B8S16 (P21/c): theory against experiment

Volume. Calculations give 20.77 Å³/atom with r2SCAN+rVV10. Experiment gives 21.33 Å³/atom (diffraction).